- indium zirconium titanium selenide In$_{4}$ZrTiSe$_{10}$ in #1: HSE06 hybrid DFT calculated least direct gap 1.14 eV
- Sr$_{3}$Nb$_{3}$Mo$_{4}$Se$_{14}$F$_{3}$ in #174: HSE06 hybrid DFT calculated least direct gap 1.50 eV
- calcium tantalum sulfide CaTa$_{2}$S$_{4}$ in #58: HSE06 hybrid DFT calculated least direct gap 1.54 eV
- wurtzite InP: HSE06 hybrid DFT calculated least direct gap 1.48 eV [measured: InP (P63mc): band gap 1.42 eV (nanostructure, 300 K, photoluminescence)]
- PdPt3Si4S4 in R3: HSE06 hybrid DFT calculated least direct gap 1.96 eV
- Li$_{3}$Ta$_{3}$W$_{2}$Fe$_{5}$Ge$_{5}$ in #5: HSE06 hybrid DFT calculated least direct gap 1.59 eV
- nickel platinum sulfide NiPt$_{4}$S$_{5}$ in #131: HSE06 hybrid DFT calculated least direct gap 1.51 eV
- Ag$_{2}$SiTe$_{3}$ in #9: HSE06 hybrid DFT calculated least direct gap 1.00 eV
- Si6O9N2 in R-3c: HSE06 hybrid DFT calculated least direct gap 6.90 eV
- molybdenum sulfide Mo$_{2}$S$_{3}$ in #2: HSE06 hybrid DFT calculated least direct gap 0.48 eV
- SrTh$_{2}$B$_{2}$O$_{8}$ in #166: HSE06 hybrid DFT calculated least direct gap 4.95 eV
- PF$_{3}$ in #8: HSE06 hybrid DFT calculated least direct gap 7.49 eV